{"formula": "TaNbCu3In3", "sg": "P4mm", "xc": "DFT (LDA)", "formation energy from the elements [eV atom⁻¹]": 0.17}
{"formula": "tetragonal YNbO4", "case": "+1.5% uniaxial deformation along [001], cell otherwise fixed", "xc": "r2SCAN+D3(BJ)", "elastic strain energy [meV atom⁻¹]": 1.862, "tension-positive uniaxial stress [GPa]": 3.196}
{"formula": "orthorhombic CuGeO3", "measured": "volume = 11.98 Å³/atom (diffraction)", "xc": "rVV10", "remark": "not the ground state", "atomic volume [Å³/atom]": 12.3}
{"formula": "CdIn2GeN4", "sg": "I-42m", "xc": "hybrid DFT (HSE06)", "calculated energy band gap [eV]": 1.23}
{"formula": "β-BeO", "measured": "BeO (bromellite, P63mc): highest zone-centre phonon = 1097 cm⁻¹ (Raman)", "xc": "PET-MAD-S 1.6 (machine-learned potential)", "remark": "without LO-TO splitting", "highest optical phonon frequency at Γ [cm-1]": 995}
{"formula": "Ba2AlAsO6", "sg": "Fm-3m", "xc": "TASK", "electron effective mass [m_0]": 0.29}
{"formula": "HgCdSSe", "sg": "R3m", "xc": "N12-SX", "electron effective mass [m_0]": 0.07}
{"formula": "Co2PbGe2", "sg": "P-3m1", "xc": "SevenNet-l3i5 (machine-learned potential)", "formation energy from the elements [eV atom⁻¹]": 0.12}